{"formula": "Pb2TeS", "sg": "R-3m", "case": "+3% biaxial (0001) strain at constant perpendicular cell length", "xc": "DFT-PBE", "mean distance to the nearest neighbour [Å]": 3.154, "shortest distance from S to its first shell of neighbours [Å]": 3.102, "longest distance from S to its first shell of neighbours [Å]": 3.102}
{"formula": "MoWS2Se2", "sg": "P3m1", "xc": "MACE-MPA-0 (machine-learned potential)", "remark": "doubtful: it includes the strain energy of another functional's geometry", "formation energy [eV per atom]": -0.69}
{"formula": "SnGeSe4", "case": "atomically thin sheet", "xc": "HSE06@PBE", "ionization potential [eV]": 6.14}
{"formula": "MoSSe", "sg": "P-6m2", "case": "+3% uniaxial strain along [11-20]", "xc": "GFN1-xTB (tight binding)", "remark": "doubtful: it relaxed to a cell whose proportions differ from the given one's by over 8%", "hole mass (harmonic mean over directions) [m_e]": 1.431, "energy relative to the unstrained cell [meV/atom]": 6.285, "uniaxial stress, positive in tension [GPa]": 3.426}
{"formula": "Ti3AlC", "sg": "Pm-3m", "xc": "DFT-PBE", "volume [Å³ per atom]": 14.6}
{"formula": "In6Se", "sg": "R-3m", "xc": "MACE-MPA-0 (machine-learned potential)", "formation energy [eV per atom]": 0.04}
{"formula": "Be3PbS2Se2", "sg": "R3m", "xc": "PET-OMat-S (machine-learned potential)", "volume [Å³ per atom]": 19.6}
{"formula": "LiCo11O17", "sg": "R3m", "xc": "PBE+U", "volume [Å³ per atom]": 11.3}
{"formula": "IrSn2", "sg": "Fm-3m", "case": "at a pressure of 3 GPa", "xc": "PET-OMat-S (machine-learned potential)", "volume [Å³ per atom]": 21.6, "experimental value": "IrSn2 (Fm-3m) at ambient pressure: volume = 21.22 Å³/atom (diffraction)"}
{"formula": "CdHg5S6", "sg": "Pm", "xc": "HSE03", "theoretical band gap [eV]": 0.40}
{"formula": "ScCr2Si3", "sg": "I4/mmm", "xc": "DFT-PBE", "lattice constant a [Å]": 3.686, "lattice constant c [Å]": 26.68}
{"formula": "CdZnSe2", "sg": "P3m1", "xc": "r2SCAN+D3(BJ)", "theoretical smallest direct gap [eV]": 1.255, "experimental value": "CdZnSe2 (alloy, F-43m): band gap = 2.1 eV (experimental value quoted from Adachi's 2009 compilation)"}